- BaMg₂IrH₈ [R3̄m]: r2SCAN+rVV10 cell volume per atom 10.8 Å³ per atom
- SrAl₄ [I4/mmm]: DFT-r2SCAN cell volume per atom 22.2 Å³ per atom
- SrSnGeSe₄ [Ama2]: r2SCAN+rVV10 cell volume per atom 27.8 Å³ per atom
- RbAuCl₂ [I4/mcm]: r2SCAN+rVV10 cell volume per atom 28.8 Å³ per atom
- Y₃Mg₃Pt₄Au₂ [P3̄m1]: DFT-r2SCAN cell volume per atom 19.3 Å³ per atom
- YZnAsO [P4/nmm]: DFT-r2SCAN cell volume per atom 17.2 Å³ per atom
- Y2InGe2 [P4/mbm]: DFT-r2SCAN cell volume per atom 22.8 Å³ per atom
- TaTe [P6₃/m]: optB86b-vdW cell volume per atom 27.7 Å³ per atom
- Y₄P₃ [Pm3̄m]: DFT-r2SCAN cell volume per atom 25.3 Å³ per atom
- SbI₃ [C2/m]: DFT-r2SCAN cell volume per atom 44.8 Å³ per atom; vs measured: SbI3 (R-3): volume 42.20 Å³/atom (diffraction)
- CaCuGe [P6₃/mmc]: DFT-r2SCAN cell volume per atom 20.6 Å³ per atom; vs measured: CaCuGe (Pna21): volume 19.46 Å³/atom (diffraction)
- ScPtP [Pnma]: DFT-r2SCAN cell volume per atom 15.8 Å³ per atom
- Ba₂RhGe [P4/nmm]: DFT-r2SCAN cell volume per atom 38.0 Å³ per atom
- ordered SnBr₁.₇₅Cl₀.₂₅ [Pm]: r2SCAN+rVV10 cell volume per atom 30.0 Å³ per atom
- Ag₃PS₄ [I4̄2m]: HSE06+D3 cell volume per atom 20.9 Å³ per atom; vs measured: Ag3PS4 (Pmn21): volume 21.32 Å³/atom (diffraction)
- Li2BeB [P21/m]: DFT-PBE cell volume per atom 12.8 Å³ per atom
- ThBeSiC₂ [P3m1]: vdW-DF-cx cell volume per atom 11.7 Å³ per atom
- ThBeSi [P6₃/mmc]: r2SCAN+rVV10 cell volume per atom 19.0 Å³ per atom
- Li2IrN [P6/mmm]: DFT-r2SCAN cell volume per atom 12.5 Å³ per atom
- Nb2CSb2 [R-3m]: vdW-DF-cx cell volume per atom 19.3 Å³ per atom
- ordered NbS₂I₀.₅Br₁.₅ [Cm]: r2SCAN+D4 cell volume per atom 24.9 Å³ per atom
- InHfS₄Cl [Pmmn]: r2SCAN+rVV10 cell volume per atom 22.9 Å³ per atom
- vacancy-ordered double perovskite Rb₂PtBr₆: r2SCAN+rVV10 cell volume per atom 30.8 Å³ per atom
- Pa₃As₄ [I4̄3d]: DFT-r2SCAN cell volume per atom 22.7 Å³ per atom